We ran r²SCAN on triclinic Cu$_{4}$Pd$_{7}$Pt (P$\bar{1}$) and found that its volume is 14 Å³ per atom.
When cubic GaS$_{8}$W$_{4}$ (F$\bar{4}$3m) is calculated with r²SCAN, the volume is 18 Å³ per atom.
We ran r²SCAN on monoclinic BiMgNaS$_{3}$ (P2$_{1}$/m) and found that its volume is 22 Å³ per atom.
We ran r²SCAN on Ba2PdIn3 (Cm) and found that its volume is 31 Å³ per atom.
We ran r²SCAN on ZrTi2PdO (I4/mcm) and found that its volume is 15 Å³ per atom.
When rhombohedral Ni$_{6}$Ti$_{7}$ (R$\bar{3}$m) is calculated with r²SCAN, the volume is 14 Å³ per atom.
We ran r²SCAN on orthorhombic BPt$_{6}$ (Fddd) and found that its volume is 14 Å³ per atom.
We ran r²SCAN on orthorhombic AuGa$_{6}$Ru$_{5}$ (Immm) and found that its volume is 14 Å³ per atom.
We ran r²SCAN on hexagonal C$_{2}$CuHf$_{4}$In (P$\bar{6}$m2) and found that its volume is 16 Å³ per atom.
We ran r²SCAN on HfNbSi2As2 (P4mm) and found that its volume is 17 Å³ per atom.
We ran r²SCAN on MoCr2Pt8 (C2/m) and found that its volume is 15 Å³ per atom.
We ran r²SCAN on monoclinic F$_{7}$LaSn (P2$_{1}$) and found that its volume is 17 Å³ per atom.
When LiCa2LaTe4 (P2/m) is calculated with r2SCAN+rVV10, the volume is 32 Å³ per atom.
When Ti2ZnN (Cmcm) is calculated with r²SCAN, the volume is 13 Å³ per atom.
We ran r²SCAN on tetragonal BaCa$_{4}$Si$_{3}$ (P4/mmm) and found that its volume is 30 Å³ per atom.
We ran r2SCAN+rVV10 on orthorhombic CsGeSe$_{4}$Sm (P2$_{1}$2$_{1}$2$_{1}$) and found that its volume is 31 Å³ per atom. In the lab, it shows a volume of 31.04 Å³/atom (298 K, diffraction).